Calculated properties

formula & symmetry & case & functional & remark & result & measured \\
\hline
tetragonal SrLa2Se2F4 & I4/mmm & - & r2SCAN & - & unit cell dimension a 4.133 Å; length of lattice vector c 20.19 Å; crystallographic density Dx 5.771 g/cm³; average distance from each atom to its closest neighbor 2.655 Å & - \\
trigonal Pb3Ge2Si & P3m1 & - & PET-OMat-S (machine-learned potential) & - & bulk modulus B 40 GPa & - \\
rhombohedral LaCoH6 & R-3m & - & PBEsol & - & atomic volume 8.0 Å3/atom & - \\
In3AlPN3 & P3m1 & - & LDA & - & atomic volume 16.2 Å3/atom & - \\
KNaAsH & P3m1 & - & MACE-MPA-0 (machine-learned potential) & without LO-TO splitting & maximum zone-center phonon frequency (no LO-TO splitting) 1806 1/cm & - \\
triclinic Hg3Mg2Zn2Se7 & P1 & - & PBEsol & - & hole effective mass mh* harmonically averaged over directions 0.163 m_e; G_Hill 17.50 GPa; E_VRH 47.31 GPa; highest Γ-point phonon frequency of the simulation cell 283.1 1/cm; mixing enthalpy with respect to R3 Hg3Zn4Se7 and R3 Hg3Mg4Se7 2.298 meV atom⁻¹; νH 0.352 & - \\
cubic CeAu2Al & Fm-3m & - & WC & - & net spin moment 0.10 Bohr magnetons per atom & - \\
rhombohedral AuAlSe2 & R-3m & - & TASK & - & conduction-band effective mass 0.20 m_e & - \\
Y4Sc & I4/m & on the lattice of La4Sc & PBEsol & - & calculated VBM–CBM gap 0.00 eV & - \\
Cd4SnGeO8 & C2/m & +0.5% biaxial strain in the (010) plane & HSE12 & - & calculated VBM–CBM gap 2.33 eV & - \\
cubic TaRuFe4 & F-43m & - & HSE06 & - & density of states within about 0.2 eV of the Fermi energy 0.319 states/eV per atom; spin polarisation of the electronic states near the Fermi level -0.36 %; largest local magnetic moment (spin contribution) 3.131 Bohr magnetons & - \\
tetragonal SrMgSn3 & I-4m2 & - & HSE06 & - & calculated VBM–CBM gap 0.00 eV & - \\
hexagonal Mg2Ga & P-62m & - & PET-MAD-S 1.6 (machine-learned potential) & - & atomic volume 19.7 Å3/atom & Mg2Ga (P-62c): volume 20.15 Å³/atom (diffraction) \\
hexagonal Zr2AgAuZn2 & P-6m2 & pressure: 7.5 GPa & PBEsol & - & calculated VBM–CBM gap 0.00 eV & - \\
monoclinic Al2Se5 & C2/m & - & HSE06+D3(BJ) & without LO-TO splitting & maximum zone-center phonon frequency (no LO-TO splitting) 470 1/cm & - \\
cubic TiRuTe & F-43m & - & HSE06 & - & calculated minimum direct energy gap 1.954 eV & - \\
trigonal Cd2Hg2SSe3 & P3m1 & - & HISS+SOC & - & calculated minimum direct energy gap 0.826 eV; hole effective mass mh* harmonically averaged over directions 0.203 m_e & - \\
tetragonal HfIr2Ga & I4/mmm & -1.6% (001) biaxial strain & TM & - & atomic volume 15.1 Å3/atom & - \\
monoclinic SnGe3SeTe3 & Pm & -1% (001) biaxial strain & LDA & - & total energy per atom referenced to zero strain 1.215 meV atom⁻¹; average of the two in-plane principal stresses (tension taken as positive) -0.643 GPa & - \\
tetragonal TiRu & P4/mmm & - & LDA & doubtful: it includes the strain energy of another functional's geometry & formation energy per atom -0.77 eV/atom & TiRu (Pm-3m): formation enthalpy -154 kJ/mol (calorimetry) \\
L12 TaCo3 & Pm-3m & - & LDA & without LO-TO splitting & maximum zone-center phonon frequency (no LO-TO splitting) 271 1/cm & - \\
α-V2O5 & Pmmn & +1.5% uniaxial strain along [010] & r2SCAN & - & total energy per atom referenced to zero strain 1.030 meV atom⁻¹; longitudinal stress in uniaxial tension (+) or compression (−) 1.751 GPa & - \\
tetragonal magnesium scandium selenide & I-42m & at the lattice parameters of MgAl2Se4 & GAM & without LO-TO splitting & maximum zone-center phonon frequency (no LO-TO splitting) 329 1/cm & - \\
H2HgF4 & C2/m & at 6 GPa & GW (G0W0 from HSE06) & - & calculated minimum direct energy gap 6.396 eV & - \\
Ba4BiTeSBr & I-4m2 & - & rev-vdW-DF2 & - & conduction-band effective mass 0.34 m_e & - \\
rhombohedral CaYAsS & R3m & - & PBEsol & - & formation energy per atom -1.82 eV/atom & - \\
Cd3Hg3Se2S4 & Cm & - & Stillinger-Weber (force field) & - & Debye temperature from elastic wave velocities 237.5 K & - \\
tetragonal NaBa4AgC2O10 & I-42m & pressure: 12 GPa & r2SCAN+rVV10 & - & atomic volume 13.2 Å3/atom & - \\
perovskite strontium metagermanate & - & pressure: 10 GPa & PBEsol & without LO-TO splitting & maximum zone-center phonon frequency (no LO-TO splitting) 680 1/cm & - \\
orthorhombic Hg4ZnSe4Te & Imm2 & - & optPBE-vdW & - & formation energy per atom -0.19 eV/atom & - \\
trigonal Hg2STe & P3m1 & - & PBEsol & - & lowest zone-centre optic mode frequency (negative when imaginary) 17.42 1/cm & - \\
trigonal LaGeTaO6 & P-31c & - & PBEsol & doubtful & hole effective mass mh* harmonically averaged over directions 3.433 m_e & - \\